DFT results

Q: What does HSE06 give for Sc4PSb3 (Cmmm) (remark: without LO-TO splitting)?
A: The highest-frequency Γ mode without LO–TO splitting is 281 1/cm.

Q: What does CAM-B3LYP+SOC give for Al3GaSb2Bi2 (Fmm2) (-1% strain applied along the [010] axis) (remark: without LO-TO splitting)?
A: The highest-frequency Γ mode without LO–TO splitting is 333 1/cm.

Task: estimate the LDA result for the beryllium cadmium tin arsenide BeCdSn2As4 (I-4) (remark: without LO-TO splitting).
Answer: highest-frequency Γ mode without LO–TO splitting 506 1/cm

Q: What does PBEsol give for P2OSeS (P1) (constrained to the As2OSeS lattice) (remark: without LO-TO splitting)?
A: The highest-frequency Γ mode without LO–TO splitting is 846 1/cm.

Q: What does MACE-MPA-0 (machine-learned potential) give for AlInAu2S2Se2 (P1) (remark: without LO-TO splitting)?
A: The highest-frequency Γ mode without LO–TO splitting is 380 1/cm.

Q: What does r2SCAN give for CuAu-ordered GaAlN2 (P-4m2) (at 6 GPa) (remark: without LO-TO splitting)?
A: The highest-frequency Γ mode without LO–TO splitting is 733 1/cm.

Q: What does PBEsol give for Ag3PS4 (P-43m) (+0.5% biaxial strain in the (111) plane) (remark: without LO-TO splitting)?
A: The highest-frequency Γ mode without LO–TO splitting is 462 1/cm.

Task: estimate the r2SCAN result for the scandium niobium gallium carbide Sc2NbGaC (P4/mmm) (remark: without LO-TO splitting).
Answer: highest-frequency Γ mode without LO–TO splitting 646 1/cm

Task: estimate the r2SCAN result for Al4C2SSe (I-4) (+1.8% shear strain between [100] and [001]) (remark: without LO-TO splitting).
Answer: highest-frequency Γ mode without LO–TO splitting 761 1/cm

Task: estimate the PBEsol result for ZnSr2O2Br2 (C2/m) (remark: without LO-TO splitting).
Answer: highest-frequency Γ mode without LO–TO splitting 687 1/cm

Q: What does r2SCAN give for chalcopyrite copper indium selenide (I-42d) (ε_biax = +2.4% in the (110) plane) (remark: without LO-TO splitting)?
A: The highest-frequency Γ mode without LO–TO splitting is 203 1/cm.
Experiment gives unstrained CuInSe2 (I-42d) a highest zone-centre phonon of 212 cm⁻¹ (unpolarised far-infrared reflectivity).

Q: What does HSE06 give for the hafnium zirconium nitride Hf2ZrN (Cmmm) (+1.2% strain applied along the [010] axis) (remark: without LO-TO splitting)?
A: The highest-frequency Γ mode without LO–TO splitting is 629 1/cm.